With RPA@r2SCAN, we obtain for Hf2TiRh in #123 an energy of formation of -0.43 eV/atom.

In experiments on unstrained Ca2Ta2O7 (Fd-3m), the volume is 12.67 Å³/atom (diffraction). With DFT-PBEsol, we obtain for Ca2Ta2O7 (calcium pyrotantalate) in #227 (-3% uniaxial strain along [111]) a volume of 12.6 Å³/atom.

Calculations on δ-WN in P-6m2 (-1% biaxial strain in the (10-10) plane) with hybrid DFT (HSE06) yield a lowest optical phonon at the zone centre (negative if imaginary) of 497.2 cm⁻¹.

With SG4, we obtain for Na4BaAs2 in #166 a hole mass (harmonic mean over directions) of 0.598 m_e, a shear modulus (Hill average) of 17.38 GPa, a Young's modulus (Hill average) of 43.08 GPa, an elastic constant C11 of 58.76 GPa and an elastic constant C12 of 18.88 GPa.

Measurements on WC (P-6m2) find a volume of 10.38 Å³/atom (300 K, diffraction). Calculations on hexagonal tungsten carbide with PET-MAD-S 1.6 (machine-learned potential) yield a volume of 10.5 Å³/atom.

With PET-OMAD-S (machine-learned potential), we obtain for Ga2Al4N3As3 in #25 an energy of formation of -0.55 eV/atom.

Calculations on SnGe3S8 in #12 (on the lattice of SnPt3S8) with r2SCAN+D3(BJ) yield a calculated smallest direct gap of 0.352 eV.

With DFT-PBEsol, we obtain for Hf3NbN3 in #160 an energy of formation of -1.42 eV/atom.

Calculations on CaSnO2 in #59 with BEEF-vdW yield a hole mass (harmonic mean over directions) of 1.042 m_e.

In experiments on Sc2S3 (Fddd), the band gap is 2.8 eV. Calculations on Sc2S3 (scandium(III) sulfide) in #15 with HISS+SOC yield a calculated band gap of 2.38 eV.

With DFT-PBEsol, we obtain for CsYSSe in #160 (remark: doubtful) a hole mass (harmonic mean over directions) of 0.593 m_e.

Calculations on Ga3AlPAs3 in R3m (-1.2% biaxial strain in the (11-20) plane) with DFT (r2SCAN) yield an energy relative to the unstrained cell of 3.425 meV/atom and a mean in-plane stress, positive in tension of -2.091 GPa.

Calculations on CsKRbIrH6 in #216 with DD-RSH-CAM yield a calculated band gap of 6.24 eV.

With r2SCAN+rVV10, we obtain for TiSeTe in C2/m (on the lattice of HfSeTe) a density of states within about 0.2 eV of the Fermi level of 0.301 states/eV per atom.

Calculations on TiWMoIr in #216 with hybrid DFT (HSE06) yield a calculated band gap of 0.00 eV.

With DFT-PBEsol, we obtain for V2B in #140 an elastic Debye temperature of 874.5 K.

Calculations on Pb4GeS3Se2 in #107 with DFT-PBEsol (remark: without LO-TO splitting) yield a top optical phonon of 231 cm-1.

With rVV10, we obtain for SiGeCl4 in #31 (remark: without LO-TO splitting) a top optical phonon of 572 cm-1.

With AM05, we obtain for HfZr2TiN4 in #47 a calculated band gap of 0.00 eV.

With DFT-PBEsol, we obtain for Rb2K3AgO2Te in #25 (+2% biaxial strain in the (100) plane) a static permittivity of 8.4.

With DFT (r2SCAN), we obtain for Ti3VC2Ge2 in #156 a density of states within about 0.2 eV of the Fermi level of 0.563 states/eV per atom.

Calculations on BaSrAg in #107 with DFT (r2SCAN) yield a density of 4.540 g/cm³, a mean distance to the nearest neighbour of 3.423 Å, a lattice constant a of 4.043 Å, a lattice constant c of 14.89 Å and a mean distance from the Ag site to its 8 nearest neighbours of 3.448 Å.

Calculations on ZrIrAuIn in #216 with DFT-PBEsol (remark: without LO-TO splitting) yield a top optical phonon of 164 cm-1.

Calculations on Ti5WSb2 in #115 with hybrid DFT (HSE06) yield a calculated band gap of 0.00 eV.